Computed values

orthorhombic ordered Hf0.5Ti0.5Si (space group Pmc21, no. 26); GGA-PBE; ΔEf -0.77 eV per atom
orthorhombic AsNbPTa (space group Imm2, no. 44), (0 1 0) surface, 6.8 Å film; GGA-PBEsol; electron work function 4.74 eV
dhcp Al (space group P63/mmc), (0001) surface, 7.1 Å film; PET-OMat-S (machine-learned potential); surface energy σ 0.74 J/m2 [lab value: Al (Fm-3m): mean surface energy = 1.08 J/m² (at the melting point)]
monoclinic AlAsGaIn2P3 (space group Cm, no. 8); MACE-MPA-0 (machine-learned potential); compression modulus 75 GPa
trigonal tantalum niobium vanadium nitride Ta3Nb2VN6 (space group P3, no. 143); LDA; ΔEf -1.79 eV per atom
Pb4TeSe3 (space group R3m); GGA-PBE; mean atomic volume 32.0 Å3/atom
Sn4SSeTe2 (space group P2/m), neutral S-on-Te antisite (site 1 of 2), under -1.5% of biaxial strain in the (001) plane (on the ordered crystal's own axes), 32-atom cell, from the pure elements; r²SCAN (remark: doubtful: it includes the strain energy of another functional's geometry); defect formation enthalpy ΔHf -0.16 eV
Al2TeSe (space group P-6m2); PBE+D3(BJ); compression modulus 28 GPa
trigonal AsO6PbSb (space group P312, no. 149), (11-20) surface, 5.2 Å film; GGA-PBEsol (remark: doubtful: it includes the strain energy of another functional's geometry); surface energy σ 0.70 J/m2
trigonal C3GeSi3Sn (space group P3m1, no. 156); r²SCAN; DOS within ~0.4 eV of EF 0.124 states/eV per atom
α-germanium selenide, nanosheet, 2 layers; HSE06@PBE; valence band maximum below the vacuum level 4.75 eV [lab value: GeSe (orthorhombic (GeS-type, Pnma)): ionisation energy = 5.47 eV (photoemission)]
tetragonal ordered Si0.5Ge0.5O2 (space group I41md, no. 109), (1 1 0) surface, 6.5 Å film; GGA-PBEsol; surface energy σ 1.13 J/m2
Ni2SbAs (space group P-6m2), (11-20) surface, 7.5 Å film; MACE-MPA-0 (machine-learned potential); surface energy σ 0.87 J/m2
orthorhombic platinum silicide (space group Pnma, no. 62); optB88-vdW; N(EF) 0.218 states/eV per atom
hcp gold, (0001) surface, 21.9 Å film; LDA (remark: doubtful: the k-mesh, or the interpolation on it, may be too coarse); electron work function 5.64 eV [lab value: Au (fcc (A1), Fm-3m): work function = 4.9 eV]
monoclinic NiAg3Cu4 intermetallic (space group Cm, no. 8); r2SCAN+rVV10; magnetic moment per atom 0.05 μB per atom
orthorhombic titanium nickel silicide TiNiSi2 (space group Pmmn, no. 59), (0 0 1) surface, 14.5 Å film; PW91 (remark: doubtful: it includes the strain energy of another functional's geometry); surface energy σ 1.13 J/m2
orthorhombic CHfN2Zr2 (space group Immm, no. 71); GGA-PBE; mean atomic volume 12.3 Å3/atom
monoclinic KO3Cl (space group P21/m), (010) surface, 8.4 Å film; GGA-PBEsol; conduction band minimum below the vacuum level 1.56 eV
hexagonal molybdenum monocarbide (space group P63/mmc, no. 194), molybdenum-site indium, 1 in 18; GGA-PBE (remark: doubtful: it includes the strain energy of another functional's geometry); substitution energy 4.64 eV
trigonal Ge6SiSn5 (space group P31m, no. 157), neutral tin-site vacancy (site 2 of 2), 36-atom cell; PBE+rVV10L; computed HOMO-LUMO gap 0.000 eV
tetragonal bismuth oxytelluride (space group I4/mmm, no. 139); MACE-MPA-0 (machine-learned potential); mean atomic volume 20.6 Å3/atom
rhombohedral ordered ZnSe0.2Te0.8 (space group R3m, no. 160), (11-20) surface, 8.5 Å film; HSE; valence band maximum below the vacuum level 5.82 eV
rhombohedral indium gallium sulfide InGaS3 (space group R32, no. 155), (10-10) surface, 7.4 Å film; GGA-PBE; valence band maximum below the vacuum level 6.28 eV